{"compound": "AsF5", "space_group": "I4/m, No. 87", "system": "(001) plane strained biaxially by +1%", "method": "HSE06@PBE", "theoretical minimum direct band gap [eV]": 5.891}
{"compound": "MnCaO3", "space_group": "Pm-3m, No. 221", "system": "pressure: 2.5 GPa", "method": "r2SCAN meta-GGA", "cell volume per atom [Å3/atom]": 10.2}
{"compound": "AlGa2ScO6", "space_group": "R3, No. 146", "method": "SevenNet-l3i5 (machine-learned potential)", "remark": "without LO-TO splitting", "ω_max(Γ) [cm-1]": 661}
{"compound": "Cu2Pt", "space_group": "I4/mmm, No. 139", "method": "TPSS", "mean density of states in a window of roughly ±0.2 eV centred on E_F [states/eV per atom]": 0.376, "⟨v_F⟩ [10⁵ m/s]": 7.858}
{"compound": "Mo3TaS2Te6", "space_group": "P-6m2, No. 187", "method": "rev-vdW-DF2", "enthalpy of formation [eV per atom]": -0.39}
{"compound": "ordered Ge0.5Si2.5N4", "space_group": "Pm, No. 6", "system": "sheared by +2.25% between the [010] and [001] axes", "method": "HSE06@PBE", "theoretical minimum direct band gap [eV]": 5.784}
{"compound": "MnNi2Sb", "space_group": "P63/mmc", "method": "r2SCAN meta-GGA", "mean density of states in a window of roughly ±0.2 eV centred on E_F [states/eV per atom]": 0.379, "near-E_F spin polarization [%]": 16.60, "maximum local spin moment [μ_B]": 3.951}
{"compound": "TiZrBa2O6", "space_group": "P4/mmm, No. 123", "system": "pressure: 4 GPa", "method": "rigid-ion Morse (force field)", "cell volume per atom [Å3/atom]": 13.5}
{"compound": "rock salt TaC", "method": "DFT (PBE)", "single-crystal elastic constant C44 [GPa]": 176.9, "Poisson's ratio (Hill)": 0.227, "aggregate compressional wave velocity V_P [km s⁻¹]": 6.576, "transverse elastic wave velocity in the polycrystal [km s⁻¹]": 3.910, "θ_D from elastic constants [K]": 576.0, "experiment": "C44 153 GPa (B1, single crystal, ultrasonics), Poisson's ratio 0.24 (face centered cubic), Debye temperature 616 K (calorimetric, per gram-atom of alloy, low-temperature heat capacity)"}
{"compound": "willemite-II Si3N4", "space_group": "I-43d", "method": "HSE06@PBE", "theoretical band gap [eV]": 5.52, "experiment": "Si3N4 (amorphous): band gap 5.0 eV (298 K)"}
{"compound": "zinc blende GaAs", "space_group": "F-43m, No. 216", "method": "revTPSS", "cell volume per atom [Å3/atom]": 22.8, "experiment": "volume 22.59 Å³/atom (diffraction)"}
{"compound": "Ti2CO2", "space_group": "I-4m2, No. 119", "system": "+3% [100] uniaxial strain", "method": "DFT (PBE)", "cell volume per atom [Å3/atom]": 13.6}
{"compound": "ordered Mg0.8Zn0.2O", "space_group": "I4/m, No. 87", "method": "r2SCAN meta-GGA", "theoretical band gap [eV]": 4.11}
{"compound": "ordered Si0.5Ge0.5", "space_group": "Pmma, No. 51", "method": "DFT-LDA", "cell volume per atom [Å3/atom]": 21.2}
{"compound": "Li2NiHfS4", "space_group": "P2/m", "method": "PET-OMat-S (machine-learned potential)", "polycrystalline shear modulus in the Voigt-Reuss-Hill approximation [GPa]": 30.65, "modulus of elasticity (Hill average) [GPa]": 76.67}
{"compound": "W2Se3Te", "space_group": "P3m1", "method": "GW (G0W0@LDA)", "remark": "doubtful", "theoretical minimum direct band gap [eV]": 1.807}
{"compound": "MoWTa2Se8", "space_group": "Pmm2, No. 25", "system": "(010) plane strained biaxially by +2.4%", "method": "DFT-LDA", "cell volume per atom [Å3/atom]": 21.0}
{"compound": "β-Ta2N", "method": "DFT (PBE)", "mean density of states in a window of roughly ±0.2 eV centred on E_F [states/eV per atom]": 0.351}
{"compound": "TaN", "space_group": "P63/mmc", "method": "PET-OMat-S (machine-learned potential)", "polycrystalline shear modulus in the Voigt-Reuss-Hill approximation [GPa]": 208.3, "modulus of elasticity (Hill average) [GPa]": 518.3, "single-crystal elastic constant C11 [GPa]": 595.2, "single-crystal elastic constant C12 [GPa]": 203.7, "single-crystal elastic constant C13 [GPa]": 190.9, "single-crystal elastic constant C33 [GPa]": 677.1, "experiment": "TaN (hcp): Young's modulus 575.6 GPa"}
{"compound": "VTaSe5", "space_group": "I4mm, No. 107", "system": "pressure: 4 GPa", "method": "DFT (PBEsol)", "cell volume per atom [Å3/atom]": 32.7}
{"compound": "GaTe", "system": "sheet, +1% biaxial strain in its plane", "method": "HSE06@PBE", "theoretical minimum direct band gap [eV]": 2.264}
{"compound": "Ge2In2O5", "space_group": "P-3m1, No. 164", "method": "rVV10", "enthalpy of formation [eV per atom]": -1.22}
{"compound": "Sn2NiCu3Ag2", "space_group": "Pm, No. 6", "system": "(001) plane strained biaxially by -3.6%", "method": "DFT (PBE)", "remark": "doubtful", "maximum distance from Cu to its first-shell neighbors [Å]": 3.327}
{"compound": "IrCu6Al", "space_group": "R-3m", "system": "-3% biaxial strain in the (0001) plane, other dimensions held", "method": "MACE-MPA-0 (machine-learned potential)", "strain energy per atom [meV atom⁻¹]": 27.63, "mean in-plane stress σ_∥ (positive = tensile) [GPa]": -12.70}
{"compound": "ordered SrSe0.25S0.75", "space_group": "Pm-3m, No. 221", "method": "GW (G0W0@PBEsol)", "theoretical minimum direct band gap [eV]": 3.651}
{"compound": "ordered ZnS0.5Se0.5", "space_group": "P3m1, No. 156", "system": "pressure: 0.5 GPa", "method": "Stillinger-Weber (force field)", "cell volume per atom [Å3/atom]": 21.3}
{"compound": "W3Ta", "space_group": "Cmmm, No. 65", "method": "EAM (force field)", "remark": "without LO-TO splitting", "ω_max(Γ) [cm-1]": 222}
{"compound": "Sn2InAu9", "space_group": "P2, No. 3", "system": "(001) plane strained biaxially by +2.4%", "method": "r2SCAN meta-GGA", "remark": "doubtful", "strain energy per atom [meV atom⁻¹]": 4.917}
{"compound": "IrRu", "space_group": "P-6m2, No. 187", "system": "(0001) plane strained biaxially by -1.2%", "method": "CHGNet 0.3.0 (machine-learned potential)", "strain energy per atom [meV atom⁻¹]": 4.192, "mean in-plane stress σ_∥ (positive = tensile) [GPa]": -4.115}
{"compound": "cubic perovskite CsHgF3", "space_group": "Pm-3m", "system": "+2% biaxial strain in the (001) plane", "method": "GW (G0W0@PBE)", "theoretical minimum direct band gap [eV]": 4.093}
{"compound": "TiNiSi2", "space_group": "P4/mmm", "system": "-1.5% biaxial strain in the (001) plane", "method": "DFT (PBEsol)", "theoretical band gap [eV]": 0.00}
{"compound": "ZrCl4", "space_group": "P2/c", "method": "PBE+D2", "cell volume per atom [Å3/atom]": 28.2, "experiment": "volume 27.82 Å³/atom (diffraction)"}